DFT results

## Ca2As (I4/mmm)
r²SCAN+rVV10 results
volume: 27 Å³/atom

## SrPdN (P42/mmc)
GGA-PBEsol results
volume: 18 Å³/atom

## CsLiMgAs (P-3m1)
r²SCAN results
volume: 32 Å³/atom

## PbSnF4 (Pmmn)
r²SCAN+rVV10 results
volume: 17 Å³/atom

## LuZnGa3 (I-4m2)
r²SCAN results
volume: 18 Å³/atom

## HgCd(SCN)4 (I222)
r²SCAN results
volume: 22 Å³/atom

## PtCuBe2 (Fm-3m)
GGA-PBEsol results
volume: 10 Å³/atom

## ScTi3As2 (I4mm)
r²SCAN results
volume: 17 Å³/atom

## Rb3Zn3H2F7 (Pmmm)
r²SCAN+rVV10 results
volume: 13 Å³/atom

## GaRhO3 (Pna21)
r²SCAN results
volume: 10 Å³/atom

## Ca3NS (P3m1)
r²SCAN results
volume: 24 Å³/atom

## Na2AgAs (Cmcm)
HSE results
volume: 23 Å³/atom
experimental value: Na2AgAs (C2221): volume = 22.60 Å³/atom (diffraction)